First-principles data

HSE06 run on BaTiO3 [C2221, #20] finished: calculated largest eigenvalue gap in the neighborhood of the Fermi level = 3.661 eV, calculated energy of the lowest unoccupied state relative to the highest occupied state = 3.661 eV [experimental value: BaTiO3 (P4mm): band gap = 3.3 eV (n-type)]
r2SCAN run on Rb4CdZnSn2 [C2/m, #12] finished: lattice constant a = 8.537 Å, b lattice parameter = 11.41 Å, c = 6.696 Å, lattice angle β of the conventional cell = 91.10 °
SOGGA11 run on CrB-type NbB, point defect P_B, 1 in 14 (remark: doubtful: it includes the strain energy of another functional's geometry) finished: substitution energy = 0.6 eV
PBEsol run on ScMo2Al4(101) slab [I4/mmm, #139], 4.1 Å film finished: γ_surf = 1.8 J/m^2
r²SCAN+D3(BJ) run on montroydite (HgO) [Pnma, #62], point defect Bi_Hg, 1 in 16 (remark: doubtful) finished: calculated largest eigenvalue gap in the neighborhood of the Fermi level = 0.674 eV [experimental value: undoped HgO (Pnma): band gap = 1.9 eV (powder)]
HSE06 run on orthorhombic LaInO3 finished: calculated energy gap = 4.3 eV
r²SCAN+SOC run on Mg2Cd3S5 [R-3m, #166], point defect In_Cd (site 2 of 2), 1 in 9 finished: substitution energy = 0.5 eV
PBEsol+DMFT run on MnFe3Ni2 [C2/m], (001) surface, 5.2 Å film finished: largest lasting magnetic moment of any d shell in the paramagnetic regime = 3.673 μ_B, largest equal-time local magnetic moment of any d shell = 3.798 μ_B
rev-vdW-DF2 run on ScIn2Se4 [R-3m] finished: ΔHf = -0.9 eV/atom
PBEsol run on Ta2WMn [Fm-3m], (110) surface, 8.8 Å film finished: γ_surf = 3.1 J/m^2
r2SCAN run on Ca6RhPt [Amm2, #38], neutral point defect Ca_i, 24-atom cell finished: mean density of states in a window of roughly ±0.4 eV centred on EF = 0.607 states/eV per atom
PBEsol run on WMoC [Pca21, #29] finished: volume per atom = 12 Å³/atom
r2SCAN run on Fr4OCl2 [I4/mmm, #139] finished: conduction-band effective mass = 0.37 mₑ
MACE-MPA-0 (machine-learned potential) run on NpOI [P4/nmm, #129], sheet, 1 layer (remark: doubtful: it includes the strain energy of another functional's geometry) finished: ΔHf = -2.2 eV/atom
HSE06 run on SrSiO3(010) slab [Pna21, #33], 5.6 Å film finished: average nearest-neighbor distance = 1.759 Å, slab thickness between the outermost nuclei = 3.680 Å, smallest interatomic separation = 1.579 Å
PBEsol run on CuTa2O6 [Imm2], (100) surface, 8.5 Å film finished: maximum site-projected spin moment = 0.547 μ_B
MS1 run on PdF4 [Cmce], sheet, 1 layer (remark: doubtful: it includes the strain energy of another functional's geometry) finished: ΔHf = -1.2 eV/atom
r2SCAN run on Nb2TiVS8 [Cmmm, #65] finished: mean density of states in a window of roughly ±0.4 eV centred on EF = 0.592 states/eV per atom
PET-OMat-S (machine-learned potential) run on MgHfNiZn [F-43m] finished: volume per atom = 16 Å³/atom
PBEsol+SOC run on AgAlO2 [P63/mmc], Ni substituting for Ag, 1 in 8 finished: cell spin magnetic moment = 1.001 μ_B, maximum site-projected spin moment = 0.736 μ_B, magnitude of the largest atomic orbital magnetic moment = 0.222 μ_B
DD-r²SCANH run on ilmenite NiTiO3 [R-3, #148], point defect Ir_Ti, 1 in 8 (remark: not the ground state; doubtful) finished: calculated largest eigenvalue gap in the neighborhood of the Fermi level = 1.861 eV, calculated energy of the lowest unoccupied state relative to the highest occupied state = 0.000 eV
r2SCAN run on NaLa2FeO6 [R-3, #148], point defect Zr_La, 1 in 6 finished: cell spin magnetic moment = 8 μ_B
HSE06 run on Al2AsSb(010) slab [R-3m, #166], 5.7 Å film finished: mean density of states in a window of roughly ±0.2 eV centred on EF = 0.576 states/eV per atom
PBEsol run on YSO [Cmce, #64] (remark: without LO-TO splitting) finished: highest-frequency Γ mode without LO–TO splitting = 569 1/cm